{"compound": "tetragonal Zn2AgMg", "space_group": "P4/mmm", "method": "SevenNet-0 (machine-learned potential)", "remark": "without LO-TO splitting", "highest zone-center phonon frequency [cm⁻¹]": 225}
{"compound": "trigonal Al3AsSb2", "space_group": "P3m1", "system": "at 2 GPa", "method": "PBEsol on HSE06 bands+SOC", "electron mobility at 300 K (mean over directions) [cm²/(V s)]": 2421, "electron mobility at 300 K (in the basal plane) [cm²/(V s)]": 2709, "electron mobility at 300 K (along c) [cm²/(V s)]": 1843, "hole mobility at 300 K (mean over directions) [cm²/(V s)]": 813.4, "hole mobility at 300 K (in the basal plane) [cm²/(V s)]": 1122, "hole mobility at 300 K (along c) [cm²/(V s)]": 195.4}
{"compound": "Pt2AuZn3", "space_group": "P4/mmm", "system": "at 3 GPa", "method": "r2SCAN meta-GGA", "density of states within about 0.2 eV of the Fermi level [states/eV per atom]": 0.246}
{"compound": "SrLaF5", "space_group": "C2/c", "method": "DFT (PBEsol)", "highest zone-centre vibration of the computed cell [cm⁻¹]": 423.7}
{"compound": "rhombohedral Ag3Si2", "space_group": "R-3m", "method": "r2SCAN meta-GGA", "remark": "without LO-TO splitting", "highest zone-center phonon frequency [cm⁻¹]": 257}
{"compound": "monoclinic NbLaBa2O6", "space_group": "C2/m", "system": "uniaxial strain ∥ [100]: -2%", "method": "LC-ωPBE", "computed smallest direct gap [eV]": 10.21, "energy relative to the unstrained cell [meV/atom]": 3.469, "uniaxial stress, positive in tension [GPa]": -3.494}
{"compound": "trigonal Al2In4As3Sb3", "space_group": "P3m1", "method": "DFT (PBEsol)", "bulk modulus [GPa]": 52}
{"compound": "tetragonal TiZr4ScSi4", "space_group": "P4/m", "method": "r2SCAN meta-GGA", "lattice constant a [Å]": 6.973, "lattice constant c [Å]": 3.752, "density [g/cm³]": 5.188, "mean distance to the nearest neighbour [Å]": 2.630}
{"compound": "trigonal Sn7Ge9", "space_group": "P3m1", "method": "PET-OMAD-S (machine-learned potential)", "elastic constant C44 [GPa]": 20.38, "Poisson's ratio (Hill average)": 0.295, "Vickers hardness (empirical estimate) [GPa]": 3.553, "longitudinal speed of sound in a polycrystal [km/s]": 3.824, "transverse speed of sound in a polycrystal [km/s]": 2.062, "elastic Debye temperature [K]": 226.1}
{"compound": "trigonal Al6NP4As", "space_group": "P3m1", "method": "LC-ωPBE", "computed smallest direct gap [eV]": 5.720}
{"compound": "tetragonal Pd2SrAs2", "space_group": "I4/mmm", "method": "DFT (PBEsol)", "elastic constant C33 [GPa]": 141.3, "elastic constant C44 [GPa]": 43.80, "Poisson's ratio (Hill average)": 0.321, "longitudinal speed of sound in a polycrystal [km/s]": 4.299, "transverse speed of sound in a polycrystal [km/s]": 2.208, "elastic Debye temperature [K]": 273.8, "experiment": "Debye temperature = 298 K (ThCr2Si2-type, collapsed tetragonal, single crystal, calorimetric, low-temperature heat capacity)"}
{"compound": "monoclinic SnSi3O8", "space_group": "P2/m", "method": "r2SCAN meta-GGA", "lattice constant a [Å]": 4.301, "lattice constant b [Å]": 2.804, "lattice constant c [Å]": 8.745, "density [g/cm³]": 5.212, "mean distance to the nearest neighbour [Å]": 1.806, "β of the conventional cell [°]": 90.33}
{"compound": "hexagonal SnZnHf4C2", "space_group": "P-6m2", "method": "HSE06 hybrid DFT", "remark": "doubtful: it includes the strain energy of another functional's geometry", "formation energy [eV per atom]": -0.7}
{"compound": "tetragonal Mo4CrNb3", "space_group": "P4/mmm", "system": "same cell size and shape as Nb3TiMo4", "method": "DFT (PBEsol)", "density of states within about 0.2 eV of the Fermi level [states/eV per atom]": 0.583}
{"compound": "tetragonal TaNaN2", "space_group": "I-42d", "method": "DFT (PBEsol)", "static dielectric constant": 11}
{"compound": "tetragonal RhNb2Si2", "space_group": "P4/mbm", "method": "DFT (PBEsol)", "elastic constant C33 [GPa]": 256.9, "elastic constant C44 [GPa]": 138.4, "Poisson's ratio (Hill average)": 0.296, "longitudinal speed of sound in a polycrystal [km/s]": 6.771, "transverse speed of sound in a polycrystal [km/s]": 3.644, "elastic Debye temperature [K]": 494.2}